Simulation summary

ordered In0.5Al0.5N (P3m1, no. 156), +1.6% biaxial strain in the (0001) plane | CHGNet 0.3.0+D3(BJ) (machine-learned potential) (remark: without LO-TO splitting) | maximum zone-center phonon frequency (no LO-TO splitting): 661 cm^-1
Na2SnO3 (disodium tin trioxide) (Cmcm, no. 63) | HSE06@PBE | computed band gap: 3.66 eV; vs lab value: Na2SnO3 (C2/c): band gap 4.2 eV (powder, diffuse reflectance at room temperature)
ScIn2AlO6 (R3) | GGA-PBEsol | volume per atom: 11.2 Å^3/atom
ordered ZrW0.5Mo1.5N3 (P3m1, no. 156), +1% biaxial strain in the (11-20) plane | PET-OMat-S (machine-learned potential) | E_strain: 4.339 meV/atom | mean in-plane stress (negative in compression): 6.260 GPa
CoAsP (P21), -1.2% biaxial strain in the (001) plane | GGA-PBE (remark: doubtful) | perpendicular strain ε⊥ along the (001) normal: 0.736 %
Sc3Ga2AlN6 (Cm, no. 8), +1.6% biaxial strain in the (100) plane, other dimensions held | GGA-PBEsol | hole conductivity effective mass (directional harmonic mean): 0.776 m_0
CsCl-type LaZn (Pm-3m, no. 221) | r²SCAN | electronic density of states near the Fermi level (within about 0.2 eV): 0.990 states/eV per atom | avg. Fermi velocity vF: 3.992 10⁵ m/s
VSi3 (Pm-3n, no. 223) | GGA-PBEsol | electronic density of states near the Fermi level (within about 0.2 eV): 0.591 states/eV per atom | spin polarisation near the Fermi level: -55.96 % | highest spin moment of any atom: 1.001 μ_B